Calculated properties

Within r2SCAN meta-GGA, VRhGe (Pnma) (no spin) is found to have a volumetric mass density of 8.83 g/cm^3, a cohesive energy of 5.09 eV atom⁻¹ and a Fermi-level density of states of 0.34 per eV per atom.
Within HSE06 hybrid DFT, ordered LuIBr₀.₅Cl₁.₅ (C2, No. 5) is found to have a calculated direct gap E_g^dir of 4.52 eV.
Within r2SCAN meta-GGA, ScZrGe₂ (Pmmn, No. 59) is found to have a net magnetic moment μ of 0.00 μB per atom.
K₂SnAs₂S₆ (P-3, No. 147) was studied in an optimally tuned hybrid (PBE-based, with a spin-orbit correction), where its calculated energy difference ΔE_g between the smallest direct and fundamental band gaps using the optimally tuned (OT) hybrid equals 0.29 eV.
ZnAlAsTe (Pmn2₁, No. 31) was studied in r2SCAN meta-GGA, where its electronic contribution to the dielectric constant from r2SCAN equals 8.23.
La2CrO2I4 (C2/m) was studied in r2SCAN+U (remark: the magnetic order is undecided), where its net magnetic moment μ equals 0.44 μB per atom.
Mg₂MnH₇ (Cmme, No. 67) was studied in r2SCAN meta-GGA, where its cell volume per atom equals 7.2 Å3/atom.
B2 TiPt (Pm-3m, No. 221) was studied in DFT (PBE), where its cell volume per atom equals 16.1 Å3/atom. Experiment gives TiPt (Pm-3m) a volume of 16.26 Å³/atom (diffraction).
Within DFT (PBE), alpha-lithium iridate is found to have an enthalpy of formation of -1.40 eV atom⁻¹.
VO (Pmmn) was studied in DFT (PBE), where its maximum local moment m_max equals 1.72 μB, its saturation magnetization equals 0.00 T and its min(E_non-FM) − E_FM equals -480 meV per magnetic atom.
K₂GeBr₆ (Fm-3m, No. 225) was studied in r2SCAN+rVV10, where its cell volume per atom equals 30.0 Å3/atom.
BaPoO₃ (R3c, No. 161) was studied in HSE06 hybrid DFT, where its cell volume per atom equals 17.7 Å3/atom.
Within DFT (PBEsol), HfAuIn (F-43m, No. 216) is found to have a partial charge on gold from Bader analysis of -1.77 e.
Within HSE06 hybrid DFT, TlCu₃S₂ (R-3m, No. 166) is found to have an enthalpy of formation of -0.34 eV atom⁻¹. In experiments on TlCu3S2 (C2/m), the formation enthalpy is -159 kJ/mol, or -0.275 eV/atom (298 K, EMF).
BaZn₄SiP₂ (P4/mmm, No. 123) was studied in r2SCAN meta-GGA, where its enthalpy of formation equals -0.45 eV atom⁻¹.
TmPd₂Sb (Fm-3m, No. 225) (compare: mixture) was studied in PBEsol against the same mixture, where its ΔE vs. competing-phase mixture (PBEsol) equals 76 meV atom⁻¹.
B20 rhodium silicide was studied in r2SCAN meta-GGA, where its volumetric mass density equals 8.48 g/cm^3, its formation energy with respect to competing phases equals 39 meV atom⁻¹, its cohesive energy equals 5.86 eV atom⁻¹ and its Fermi-level density of states equals 0.12 per eV per atom. As measured, it has a density of 8.5 g/cm³ (B20, X-ray density).
Within DFT (PBE), lead hexafluorozirconate (Cmme, No. 67) is found to have a calculated direct gap E_g^dir of 5.01 eV.
Within DFT (PBE), barium iodate (C2/c, No. 15) (ISPIN = 1) is found to have a cell volume per atom of 19.8 Å3/atom.
NaBeN (R-3m, No. 166) was studied in r2SCAN+rVV10, where its cell volume per atom equals 11.8 Å3/atom.
Within r2SCAN+rVV10, Cs2LaTe2Cl (P-3m1) is found to have an enthalpy of formation of -1.94 eV atom⁻¹.
Within r2SCAN+rVV10, KLaO2 (P63/mmc) is found to have an enthalpy of formation of -2.90 eV atom⁻¹.
Within r2SCAN meta-GGA, KB₅C (P4mm, No. 99) is found to have a net magnetic moment μ of 0.00 μB per atom.
Si₂O₃(OH)₂·2H₂O (P1, No. 1) was studied in r2SCAN+rVV10, where its net magnetic moment μ equals 0.00 μB per atom.